DFT results

As measured, unstrained ZrO2 (P21/c) has a volume of 11.88 Å³/atom (diffraction).
Q: What does rigid-ion Morse (force field) give for baddeleyite (zirconium dioxide) (ε_biax = -1.5% in the (001) plane)?
A: The average volume per atom is 11.7 Å^3/atom.

Q: What does MACE-MPA-0 (machine-learned potential) give for monoclinic Pb₂SnSeTe₂ (Cm, no. 8) (ε_biax = -0.75% in the (100) plane)?
A: The average volume per atom is 32.7 Å^3/atom.

Task: estimate the optB88-vdW result for monoclinic MgVAsO₆ (Cm, no. 8) (P = 3 GPa).
Answer: average volume per atom 11.0 Å^3/atom

Q: What does BLYP give for rhombohedral Hg₄ZnSe₅ (R3m, no. 160) (ε_biax = +1% in the (0001) plane)?
A: The average volume per atom is 30.5 Å^3/atom.